Simulation summary

| crystal | space group | theory | volume [Å³/atom] | experiment |
|---|---|---|---|---|
| rhombohedral InAlNSb | No. 160 | DFT (LDA) | 20.9 | - |
| half-Heusler TiNiSn | - | SCAN | 16.9 | volume 17.44 Å³/atom (diffraction) |